First-principles data

| crystal | space group | method | density [g/cm³] | mean distance to the nearest neighbour [Å] | lattice constant a [Å] | lattice constant b [Å] | lattice constant c [Å] | mean distance from the I site to its 2 nearest neighbours [Å] | expt. |
|---|---|---|---|---|---|---|---|---|---|
| α-beryllium diiodide | Ibam, #72 | r²SCAN+D3(BJ) | 4.220 | 2.421 | 6.028 | 11.39 | 6.026 | 2.421 | density 4.325 g/cm³ (orthorhombic, 298 K), a = 6.025, b = 11.316, c = 6.035 Å (diffraction, on the paper's own axes) |